Computed values

Compound	Symmetry	Theory	Calculated VBM–CBM gap [eV]	experiment
O<sub>3</sub>PbSn	P4mm, No. 99	GW (G₀W₀@PBE)	2.6	O3PbSn (Fd-3m): band gap 2.8 eV (powder, UV-vis diffuse reflectance)